hexagonal Mg₆AuBi₂ (space group P6̄2m, #189), neutral Au antisite on the Bi site (AuBi), simulation box of 27 atoms | HSE06 | density of states within about 0.4 eV of the Fermi energy 0.268 states/eV per atom
orthorhombic Ta₃Nb₂Fe (space group Cmmm, #65) | r2SCAN | E_form 0.06 eV/atom
Hf₄O, thin (010)-oriented layer, slab thickness of about 14 Å | HSE06 | vacuum work function 3.40 eV
trigonal Pt₇Ag₂ (space group P3̄1m, #162) | r²SCAN+SOC (remark: doubtful: it includes the strain energy of another functional's geometry) | E_form 0.01 eV/atom
rhombohedral Sc₃Pd₄Ag (space group R3̄m, #166), neutral Sc-site vacancy (VSc) (14-fold site), 32-atom supercell, elemental reference states | GAM (remark: doubtful: it includes the strain energy of another functional's geometry) | formation energy 2.21 eV
hexagonal bismuth(112̄0) (space group P6₃/mmc, #194), 10.7-Å-thick slab | GAM | vacuum work function 3.83 eV; vs experiment: Bi (R-3m): work function = 4.22 eV (photoelectric)
hexagonal ordered Ti₂CS₀.₅Se₀.₅ (space group P6̄m2, #187), substitutional As on the S site (AsS), 1 in every 4 substituted | r2SCAN | lattice constant a 3.237 Å | c lattice constant 11.49 Å | average distance from the dopant site to its 6 nearest neighbors 2.545 Å | lattice volume change on a per-atom basis 0.819 %
TiNi2Si2 (space group P4/nmm), (100) surface, 7.1 Å film | PBEsol | density of states within about 0.2 eV of the Fermi energy 0.713 states/eV per atom
trigonal Sr₃AsP (space group P3m1, #156) | HSE06 (remark: doubtful: it includes the strain energy of another functional's geometry) | enthalpy of mixing ΔH_mix from the P3̄m1 end members Sr₃P₂ and Sr₃As₂ 2.665 meV atom⁻¹
orthorhombic BaLaGeSn (space group Amm2, #38) | r²SCAN+D3(BJ) | volume per atom 32.3 A^3/atom
orthorhombic ordered In₀.₄Ga₀.₆As₀.₂Sb₀.₈ (space group Imm2, #44) | HISS | calculated minimum direct band gap 0.612 eV
tetragonal Ba₂RhAgN (space group P4/mmm, #123), substitutional P on the N site (PN), 1 in every 6 substituted | r2SCAN | energy of substitution -0.17 eV
rhombohedral Zr₄NbC₅ (space group R3̄m, #166), substitutional N on the C site (NC) (site 1 of 3), 5% N-doped | HSE06 | density of states within about 0.4 eV of the Fermi energy 0.179 states/eV per atom
CaFeO2Br (space group C2/m) | PBEsol+DMFT | maximum long-time d-shell magnetic moment in the paramagnetic phase 4.712 μ_B | largest instantaneous d-shell magnetic moment 4.739 μ_B
hexagonal Mg₃Ir₂PtIn₃(101̄0) (space group P6̄2m, #189), 19.7-Å-thick slab | r²SCAN+SOC (remark: doubtful: it includes the strain energy of another functional's geometry) | E_surf 1.21 J/m^2
NbSe2I2, sheet | HSE06 | conduction band minimum below the vacuum level 3.79 eV
CaZnGa3 (space group I-4m2), (100) surface, 6.2 Å film | HSE06 | vacuum work function 3.97 eV
WMo3Se3Te5 (space group P1) | r2SCAN | calculated widest band gap in the vicinity of the Fermi level 0.833 eV | calculated energy separation between the highest filled and lowest empty states 0.833 eV
C40 tungsten disilicide | PBEsol | volume per atom 13.4 A^3/atom; vs experiment: WSi2 (I4/mmm): volume = 13.48 Å³/atom (diffraction)
trigonal Ni₃Cu₂Ga (space group P3̄m1, #164) | PET-OMat-S (machine-learned potential) | volume per atom 11.5 A^3/atom
orthorhombic HfAs(001) (space group Cmcm, #63), 4.4-Å-thick slab | HISS (remark: doubtful) | calculated VBM–CBM gap 0.40 eV
Cr2Ag2SbS6 (space group C2/m) | r2SCAN | lattice constant a 6.294 Å | cell length b 10.87 Å | c lattice constant 7.590 Å | calculated density 4.212 g/cm^3 | mean nearest-neighbour distance 2.383 Å | cell angle beta (conventional cell) 105.7 degrees
tetragonal TiTa₂ (space group I4/mmm, #139) | vdW-DF-C09 | density of states within about 0.2 eV of the Fermi energy 1.819 states/eV per atom | average Fermi velocity 3.401 10⁵ m/s
orthorhombic TaPd₂ (space group Immm, #71), substitutional Cr on the Pd site (CrPd), 1 in every 18 substituted | r2SCAN (remark: doubtful) | density of states within about 0.4 eV of the Fermi energy 0.579 states/eV per atom | total magnetic moment per cell 4.117 μ_B | maximum spin magnetic moment on a single atom 3.538 μ_B